We ran HSE06@PBE on tetragonal KLaHf<sub>2</sub>O<sub>6</sub> (No. 123) (at 1.5 GPa) and found that its computed E<sub>g</sub>^dir is 5.472 eV. We ran GW (G₀W₀@PBE) on tetragonal TiO<sub>2</sub> (No. 137) and found that its computed E<sub>g</sub>^dir is 3.886 eV. Experimentally, TiO2 (anatase, I41/amd) has a smallest direct gap of 3.98 eV (experiment quoted from earlier work). When wurtzite LiF (No. 186) (-1% biaxial strain in the (11-20) plane) is calculated with WC, the computed E<sub>g</sub>^dir is 7.397 eV. As measured, unstrained LiF (Fm-3m) has a band gap of 13.7 eV (single crystal, optical absorption). We ran HSE06+D3(BJ)-ATM on zinc blende GeC and found that its computed E<sub>g</sub>^dir is 4.271 eV. We ran PBE0@PBE on MgZnO2 (R-3m) (-2.4% biaxial strain in the (0001) plane) and found that its computed E<sub>g</sub>^dir is 5.430 eV. In experiments on MgZnO2 (alloy, P63mc), the band gap is 4.5 eV (film). When orthorhombic AgCuS (No. 63) (-2.4% uniaxial strain along [100]) is calculated with MS2 (remark: doubtful: the gap is so narrow that the bands may be crossed or inverted), the computed E<sub>g</sub>^dir is 0.130 eV. When unstrained AgCuS (room-temperature orthorhombic (beta), Cmc21) is measured, the band gap is 0.9 eV (optical diffuse reflectance). We ran HSE06@PBE on trigonal Cd<sub>2</sub>ZnI<sub>6</sub> (No. 164) and found that its computed E<sub>g</sub>^dir is 2.792 eV. When tetragonal ordered InAs<sub>0.8</sub>Sb<sub>0.2</sub> (No. 119) (+0.75% shear strain between [100] and [001]) is calculated with HSE06, the computed E<sub>g</sub>^dir is 0.293 eV.